formula	symmetry	case	method	remark	result	expt.
Co2PBr	P-6m2	-1% biaxial strain in the (0001) plane	DFT (PBE)	-	average volume per atom 14.3 Å³/atom	-
Si$_2$N$_2$O (disilicon dinitride oxide)	#36	(001)-plane biaxial strain: -2.4%	DFT (PBEsol)	-	a 8.716 Å; lattice parameter b 5.388 Å; c-axis lattice parameter 4.888 Å; density 2.899 g cm⁻³; average distance from each atom to its closest neighbor 1.663 Å; shortest Si nearest-neighbour distance 1.625 Å	Si2N2O (Cmc21): a = 8.871, b = 5.491, c = 4.85 Å (diffraction, on the paper's own axes); unstrained Si2N2O (sinoite, Cmc21): density = 2.84 g/cm³
yttrium indium nitride YIn$_3$N$_4$	#12	-	DFT (PBE)	doubtful: the gap is so narrow that the bands may be inverted	m$_h$* (harmonic average over directions) 0.530 m₀	-
elpasolite caesium lithium yttrium chloride	#225	-	DFT (r2SCAN)	doubtful	m$_h$* (harmonic average over directions) 1.614 m₀	-
Ca$_3$Ru$_2$O$_7$ (bilayer calcium ruthenate)	#139	-	DFT (PBEsol)	-	formation enthalpy -2.03 eV/atom	-
wurtzite aluminum monophosphide	#186	-	DFT (r2SCAN)	-	m$_h$* (harmonic average over directions) 0.460 m₀; G$_{Hill}$ 49.92 GPa; aggregate Young's modulus Y (VRH) 126.5 GPa; C11 163.8 GPa; C12 61.63 GPa	-
lithium sodium oxide LiNaO	#129	(001)-plane biaxial strain: -0.8%	DFT (PBEsol)	-	a 3.337 Å; c-axis lattice parameter 5.372 Å; density 2.550 g cm⁻³; average distance from each atom to its closest neighbor 2.116 Å; shortest Na nearest-neighbour distance 2.376 Å; d$_{max}$ from Na to its first coordination shell 2.996 Å	-
Cd2SeTe	P4/nmm	started as Pmn21	TPSS	doubtful: it includes the strain energy of another functional's geometry	total energy with respect to the P4/nmm structure -0.33 meV atom⁻¹	-
Sr$_2$N (distrontium nitride)	#166	-	PET-MAD-S 1.6 (machine-learned potential)	-	average volume per atom 29.3 Å³/atom	-
ZrHfGe$_2$O$_8$	#119	-	DFT (PBE)	-	average electron effective mass 0.49 m₀	-
GaInAsSb	#25	(010)-plane biaxial strain: -0.75%	DFT (r2SCAN)	-	d$_{max}$ from In to its first coordination shell 2.775 Å; strain perpendicular to the (010) plane 0.455 %	-
cobalt nickel silicide CoNi$_4$Si$_{10}$	#71	uniaxial strain ∥ [001]: +3%	DFT (LDA)	-	density of states within about 0.4 eV of the Fermi energy 0.243 states/eV per atom	-
hafnium niobium selenide Hf$_3$Nb$_2$Se$_{10}$	#139	-	SCAN	-	average volume per atom 22.4 Å³/atom	-
In2ScAlN4	Cm	-	DFT (PBE)	-	lowest zone-centre optic mode frequency (negative when imaginary) 94.23 cm⁻¹; direction-averaged optical dielectric constant 6.635; n$_{avg}$ (long-wavelength limit, mean over directions) 2.576	-
TaTiSiGe	#47	(001)-plane biaxial strain: +1%	DFT (PBEsol)	-	density of states within about 0.2 eV of the Fermi energy 0.475 states/eV per atom; strain energy E$_s$ 1.774 meV atom⁻¹; mean in-plane normal stress in the tension-positive convention 1.893 GPa	-
Ta$_3$CN$_2$	#25	uniaxial strain ∥ [100]: -2.4%	DFT (PBEsol)	-	density of states within about 0.4 eV of the Fermi energy 0.243 states/eV per atom; strain energy E$_s$ 13.52 meV atom⁻¹; uniaxial stress (+ tensile, − compressive) -15.99 GPa	-